First-principles data

| crystal | space group | system | functional | remark | result | measured |
|---|---|---|---|---|---|---|
| H-type La2Si2O7 | P-1 | - | TASK | - | calculated minimum direct energy gap 6.116 eV | - |
| TiNbS | P4/nmm | - | TPSS | - | calculated energy gap 0.00 eV | - |
| Ba3SiF2 | Immm | - | HSE | - | mean density of states in a window of roughly ±0.2 eV centred on EF 0.200 states/eV per atom | - |
| BaPbUCoO6 | P4/nmm | - | HSE | - | max. atomic spin moment ms 2.611 μ_B | - |
| hexagonal PdTe | - | - | r²SCAN | - | length of lattice vector a 4.184 Å; c-axis length 5.740 Å; density 8.930 g cm⁻³; average nearest-neighbor distance ⟨dNN⟩ 2.810 Å; shortest Pd–neighbor distance in the first coordination shell 2.810 Å; maximum first-shell Pd–neighbour separation r_max 2.870 Å | a = 4.13, c = 5.66 Å (NiAs type, composition may deviate from nominal), density = 9.18 g/cm³ (kotulskite, nickeline type) |
| NaGaO2 | R-3m | on the lattice of AgGaO2 | HSE | - | effective mass of electrons 0.33 m_0 | - |
| CsKPdSi2 | P-6m2 | - | LDA | - | formation enthalpy 0.04 eV per atom | - |
| Ca3CdO | Pm-3m | - | PET-OMat-S (machine-learned potential) | - | modulus of rigidity (Hill average) 23.47 GPa; Young's modulus (Voigt–Reuss–Hill average) 59.92 GPa; c11 60.16 GPa; c12 36.95 GPa; c44 37.49 GPa; νH 0.277 | - |
| Hf5Pt3 | P-4m2 | - | r²SCAN | - | formation enthalpy -0.79 eV per atom | - |
| BaCa2Sc4O9 | R-3m | - | r²SCAN | - | formation enthalpy -3.51 eV per atom | - |
| YCuS2 | C2/m | - | PET-OMAD-S (machine-learned potential) | - | average volume per atom 19.8 A^3/atom | YCuS2 (Pnma): volume = 21.06 Å³/atom (diffraction) |
| LaCuF6 | R-3m | on the lattice of AcCuF6 | TASK | - | max. atomic spin moment ms 1.164 μ_B | - |
| TaRuN | P4/nmm | - | OFR2 | - | mean density of states in a window of roughly ±0.2 eV centred on EF 0.671 states/eV per atom | - |
| ZrAu4 | I4/m | -1% biaxial strain in the (001) plane | r2SCAN+SOC | - | average volume per atom 17.8 A^3/atom | - |
| PbCd3S3Se | R3m | at 6 GPa | M06-SX | - | calculated energy gap 1.94 eV | - |
| Ca2Ag2ZnNi7 | Pm | - | GGA-PBEsol | - | average volume per atom 13.8 A^3/atom | - |
| ordered Ga0.5Al0.5Se0.875S0.125 | P3m1 | at 4.5 GPa | HSE06+D3 | - | relative volume variation -11.46 % | - |
| AlIn2GaP3Sb | Pm | - | HSE | - | shortest P–neighbor distance in the first coordination shell 2.360 Å; maximum first-shell P–neighbour separation r_max 2.641 Å | - |
| Ir8Li3ZnGe4 | I4/mmm | - | LDA | - | mean density of states in a window of roughly ±0.4 eV centred on EF 0.242 states/eV per atom | - |
| NbS | P-6m2 | +0.75% biaxial strain in the (0001) plane | PBEsol+DMFT | - | calculated energy gap 0.00 eV | - |
| Ti5WZn2 | I4/mmm | - | HISS | - | average volume per atom 16.0 A^3/atom | - |
| Sr2FeAsO6 | I4/m | spins ferromagnetic | HLE17 | - | calculated energy gap 0.69 eV | - |
| ZrO2 | P3_121 | on the lattice of TiO2 | GGA-PBEsol | - | calculated minimum direct energy gap 4.966 eV | unstrained ZrO2 (monoclinic, P21/c): smallest direct gap = 5.3 eV (electron energy loss spectroscopy) |
| XeF4 | I4/m | - | rVV10 | - | c13 5.89 GPa; c33 31.21 GPa; c44 5.19 GPa; νH 0.279 | - |
| Co3PtNi2 | P3m1 | - | MS-PBEl | - | magnetization M 1.18 μB/atom | - |
| CdSiN2 | I-42d | +2.4% biaxial strain in the (001) plane, other dimensions held | PET-MAD-S 1.6 (machine-learned potential) | - | strain-induced change in total energy 17.64 meV/atom; average in-plane stress (tensile positive) 9.519 GPa | - |
| Ga4SiC4 | P6_3mc | - | r²SCAN | - | c13 52.23 GPa; c33 280.2 GPa; c44 104.3 GPa; νH 0.197; isotropic aggregate VP 7.592 km s⁻¹; polycrystalline transverse sound velocity 4.665 km s⁻¹ | - |
| Sc2OsPd | P4/mmm | on the lattice of Sc2OsNi | HSEsol | - | calculated energy gap 0.00 eV | - |
| ordered InP0.4Sb0.6 | Imm2 | - | r2SCAN+D4 | doubtful: it includes the strain energy of another functional's geometry | formation enthalpy -0.25 eV per atom | - |
| K2CdSiTe4 | Fmm2 | +1.5% biaxial strain in the (010) plane | DD-PBE0+SOC | - | calculated minimum direct energy gap 1.426 eV | - |
| LaPtInO6 | P312 | on the lattice of LaPtAlO6 | rev-vdW-DF2 | - | mean density of states in a window of roughly ±0.2 eV centred on EF 0.837 states/eV per atom | - |
| CuZr | Cm | -4.5% uniaxial strain along [001] | revTPSS | - | mean density of states in a window of roughly ±0.2 eV centred on EF 0.987 states/eV per atom | - |